Computed values

Compound & Space group & Case & observed & Theory & Remark & Result \\
\hline
KNa2Sb & Fm-3m & +0.8% biaxial strain in the (001) plane & - & GGA-PBEsol & - & ρ_calc 2.998 g cm⁻³; mean NN distance 3.339 Å; min. Na–1NN distance 3.339 Å; largest Na–ligand distance in the first coordination shell 3.339 Å; ε⊥ (normal to the (001) plane) -0.669 % \\
LuAgSe2 & P2/m & - & - & GGA-PBEsol & - & bulk modulus B 54 GPa \\
TiTa7 & P4/mmm & in the unit cell of TiMo7 & - & r2SCAN meta-GGA & without LO-TO splitting & ω_max(Γ) 257 cm⁻¹ \\
LiBr2 & P-1 & - & - & r2SCAN meta-GGA & - & atomic volume 28.5 A^3/atom \\
HgGaAlTe3Se & P1 & - & - & r2SCAN meta-GGA & - & calculated electronic band gap 1.47 eV \\
Ti4GaSn & C2/m & - & - & DFT-LDA & - & atomic volume 16.3 A^3/atom \\
CdGa2GeAs4 & I-42m & - & - & r2SCAN meta-GGA & - & E_form -0.30 eV atom⁻¹ \\
Lu2Tl2SSe3 & P3m1 & - & - & r2SCAN meta-GGA & - & wavenumber of the lowest-lying optical phonon at the Brillouin zone centre (negative if imaginary) 30.43 cm⁻¹; mean clamped-ion dielectric constant 7.293; directionally averaged long-wavelength refractive index 2.700; optical anisotropy Δn (ne − no) 0.147 \\
dicesium hexachloroplutonate & P-3m1 & +2.4% (11-20) biaxial strain & unstrained Cs2PuCl6 (P-3m1): volume = 32.26 Å³/atom (diffraction) & PET-OMat-S (machine-learned potential) & - & atomic volume 36.5 A^3/atom \\
In3YSb2S6 & Cm & - & - & rMS-RPBEl & - & hole conductivity effective mass (directional harmonic mean) 0.757 mₑ \\
SrTe & P63/mmc & - & - & optB88-vdW & - & wavenumber of the lowest-lying optical phonon at the Brillouin zone centre (negative if imaginary) 79.43 cm⁻¹ \\
Mn3FeAl4 & P4/mmm & - & - & HSE03 & doubtful: it relaxed to a cell whose proportions differ from the given one's by over 8% & bulk modulus B 93 GPa \\
ZnAlAsS & R3m & - & - & DFT-LDA & - & electron band mass 0.15 mₑ \\
RbSrCO3F & P-6m2 & - & - & r2SCAN+D3(BJ)-ATM & without LO-TO splitting & ω_max(Γ) 1448 cm⁻¹ \\
Sn2Zn2Se3Te & Cm & - & - & HSEsol & - & calculated Eg^dir 1.263 eV; hole conductivity effective mass (directional harmonic mean) 0.618 mₑ \\
PbSO & P2_12_12 & - & - & r2SCAN meta-GGA & - & E_form -0.60 eV atom⁻¹ \\
half-Heusler ZrRhBi & - & - & - & GGA-PBEsol & - & wavenumber of the lowest-lying optical phonon at the Brillouin zone centre (negative if imaginary) 160.9 cm⁻¹; optical anisotropy Δn (ne − no) 0.000 \\
Rb4I3BrF4 & Amm2 & under uniaxial strain of +0.5% in the [001] direction & - & CAM-B3LYP & - & calculated electronic band gap 5.57 eV \\
TaIr7 & Fm-3m & - & - & BEEF-vdW & - & atomic volume 14.9 A^3/atom \\
ZrVIr & Imma & - & - & r2SCAN meta-GGA & - & electron-phonon coupling parameter 0.435; electron mean free path λ (300 K) 4.573 nm \\
SnSi3CGe3 & R3m & - & - & MACE-MPA-0 (machine-learned potential) & - & E_form 0.22 eV atom⁻¹ \\
Sc2S & P4/nmm & -0.75% (100) biaxial strain & - & PET-OMat-S (machine-learned potential) & - & wavenumber of the lowest-lying optical phonon at the Brillouin zone centre (negative if imaginary) 92.60 cm⁻¹ \\
VZn3 & P6_3/mmc & - & - & PET-OMat-S (machine-learned potential) & - & elastic stiffness c44 38.21 GPa; Poisson's ratio from the Hill-averaged bulk and shear moduli 0.319; longitudinal acoustic velocity (polycrystalline average) 4.967 km s⁻¹; transverse acoustic velocity vT in polycrystalline form 2.559 km s⁻¹; θD from elastic constants 352.4 K \\
Ag2GeTe2Se & Cmc2_1 & in the unit cell of Ag2GeTe2S & - & GGA-PBEsol & without LO-TO splitting & ω_max(Γ) 248 cm⁻¹ \\
Pb5Se4Te & R-3m & at 2 GPa & - & GGA-PBEsol & - & wavenumber of the lowest-lying optical phonon at the Brillouin zone centre (negative if imaginary) 35.73 cm⁻¹ \\
Cs2Na2Mg4As3P & I4mm & - & - & GGA-PBEsol & doubtful & static dielectric constant 14.2 \\
Sr2Hf3O8 & C2/m & - & - & GGA-PBEsol & - & electron band mass 1.22 mₑ \\
PtCoO2 & R-3m & shear strain of +1.5% between the [1-100] and [11-20] directions & - & PET-OMAD-S (machine-learned potential) & - & strain energy Es 0.823 meV per atom; tangential stress 1.705 GPa \\
La6Te4SO & C2/m & - & - & r2SCAN meta-GGA & - & density of states within about 0.4 eV of the Fermi energy 0.574 states/eV per atom; Γ-point frequency of the computational cell's topmost phonon branch 253.0 cm⁻¹; formation energy referenced to the P-3m1 phases of La3Te2S and La3Te2O 12.86 meV per atom \\
RuCu4 & I4/mmm & - & - & GGA-PBEsol & - & calculated electronic band gap 0.00 eV \\
ScAlN2 & P3m1 & at 5 GPa & - & PET-OMat-S (machine-learned potential) & - & Tr(κL)/3 at 300 K 65.24 W/(m·K); lattice thermal conductivity perpendicular to the c axis at 300 K 68.35 W/(m·K); κL,c(300 K) 59.02 W/(m·K); isotropic average of the lattice thermal conductivity tensor at 300 K in the absence of isotopic disorder 65.27 W/(m·K) \\
tungsten thiotetrachloride & P-1 & at 2 GPa & WSCl4 (P-1) at ambient pressure: volume = 26.27 Å³/atom (diffraction) & rVV10 & - & atomic volume 23.3 A^3/atom \\